We ran Stillinger-Weber (force field) on Zn3Cd5S8 (No. 8) and found that its modulus of rigidity (Hill average) is 34.91 GPa, its aggregate Young's modulus Y (VRH) is 89.35 GPa, its maximum zone-centre phonon frequency ω_max of the modelled cell is 442.5 1/cm, its ZnS–CdS mixing energy (P63mc endmembers as reference) is 17.95 meV per atom, its Hill-averaged Poisson ratio is 0.280 and its isotropic aggregate VP is 4.973 km s⁻¹.
When the Te_As defect (next to 4 Al) in GaAl3N2As2 (No. 156) (1 out of 8) is calculated with PBEsol, the mean density of states in a window of roughly ±0.4 eV centred on EF is 0.131 states/eV per atom.
We ran PBEsol on HfN (P63/mmc) (remark: doubtful) and found that its average Fermi velocity is 5.355 10⁵ m/s.
We ran PBEsol on the S_i^0 defect in HgSnS (No. 2) (simulation box of 36 atoms) and found that its largest atomic shift in the host crystal is 2.222 Å.
When the Zn_Ga defect (7-fold site) in Ca3Ni3Ga8 (No. 2) (1 out of 16) is calculated with PET-MAD-S 1.6 (machine-learned potential), the substitution energy E_sub is 0.36 eV.
When the Cd_In defect in Ti3Ir4In (No. 123) (1 out of 4) is calculated with r²SCAN+SOC, the substitution energy E_sub is 0.48 eV.
We ran PET-OMAD-S (machine-learned potential) on the v_Ge^0 defect (site 1 of 5) in SnGe5Se3Te3 (No. 8) (supercell size: 36 atoms, reference: pure elements) and found that its formation enthalpy is 0.27 eV.
When the v_Ti^0 defect (site 1 of 3) in Ti3GeO8 (No. 3) (simulation box of 24 atoms) is calculated with PBEsol, the total spin moment ms of the cell is 4 Bohr magnetons and the largest atomic spin magnetic moment is 0.460 Bohr magnetons.
We ran LDA on Bi substituting for Sn in Rb2Sn2O3 (R-3m) (25% Bi) and found that its theoretical maximum bandgap in the neighbourhood of the Fermi energy is 0.748 eV and its theoretical E_gap (HOMO-LUMO) is 0.000 eV.
When BaIrF6 (No. 166) is calculated with r2SCAN, the largest atomic spin magnetic moment is 0.573 Bohr magnetons.
When the Pb_Ca^0 defect in CaPbTi2O6 (No. 99) (supercell size: 40 atoms, reference: pure elements) is calculated with BLYP (remark: doubtful: it includes the strain energy of another functional's geometry), the formation enthalpy is 4.33 eV.
When a sheet of MgVI4 (P2/m) (1 layer) is calculated with HISS, the orientationally averaged effective hole mass (harmonic average) is 0.963 m0 and the largest atomic spin magnetic moment is 2.838 Bohr magnetons.
We ran HSE06 on the NaAg4Cl5(100) surface (No. 139) (5.8 Å thick) (remark: doubtful: the cells may differ in a second way, such as a distortion that only some of them made, so their differences needn't come from the stated change) and found that its electron affinity (EA) is 3.61 eV.
When Zr4PtAg (No. 123) is calculated with EAM (force field) (remark: without LO-TO splitting), the ω_max(Γ) is 187 1/cm.
We ran HSE06 on BiCoO3 (Pnma) and found that its theoretical Eg (direct) is 1.872 eV.
When SrY4In5 (No. 123) is calculated with PBEsol, the elastic stiffness constant C33 is 66.82 GPa, the elastic stiffness constant C44 is 45.72 GPa and the Hill-averaged Poisson ratio is 0.330.
We ran PBEsol on a neutral B vacancy (site 2 of 5) in InB5N4As2 (Cm) (36-atom cell, from the pure elements) (remark: doubtful: this method may have relaxed the cell to another structure than the given one) and found that its formation enthalpy is -0.82 eV.
When the Si_Sn defect in 1T-SnSe2 (No. 164) (1 out of 9) is calculated with rev-vdW-DF2, the theoretical maximum bandgap in the neighbourhood of the Fermi energy is 0.306 eV and the theoretical E_gap (HOMO-LUMO) is 0.306 eV. When undoped SnSe2 (P-3m1) is measured, the band gap is 1.23 eV (piezoreflectance and absorption).
When MgCu2Zn3O6 (No. 157) is calculated with r2SCAN, the ρ_calc is 5.244 g/cm3, the average nearest-neighbor distance is 1.953 Å, the lattice constant a is 5.537 Å, the cell parameter along the c axis is 5.290 Å and the mean Cu–neighbor distance (4 nearest neighbors) is 1.966 Å.
When the Ta_Ti defect in TiV2 (No. 227) (1 out of 8) is calculated with PBEsol, the substitution energy E_sub is -0.58 eV.
When Ru substituting for Mn in Mn3Pt (Pm-3m) (8.33% Ru) is calculated with PBEsol+DMFT, the largest local d moment surviving at long times in the paramagnet is 2.601 Bohr magnetons and the highest instantaneous on-site magnetic moment of the d electrons is 3.072 Bohr magnetons.
When a neutral Mo vacancy in VNbMo2O10 (P4mm) (28-atom cell) is calculated with r2SCAN, the largest atomic spin magnetic moment is 0.316 Bohr magnetons.
We ran r2SCAN on Ge substituting for O in ilmenite CdSnO3 (R-3) (1 in 24) and found that its lattice constant a is 5.596 Å, its cell parameter along the c axis is 15.23 Å, its average distance from the dopant site to its 3 nearest neighbors is 2.317 Å and its relative variation of the volume per atom is 4.840 %.
We ran HSE06 on the Cd_Ag defect in Ag2GeS3 (No. 36) (doped with 8.33% cadmium) and found that its theoretical maximum bandgap in the neighbourhood of the Fermi energy is 1.317 eV and its theoretical E_gap (HOMO-LUMO) is 0.000 eV. As measured, undoped Ag2GeS3 (Cmc21) has a band gap of 1.98 eV (optical absorption edge).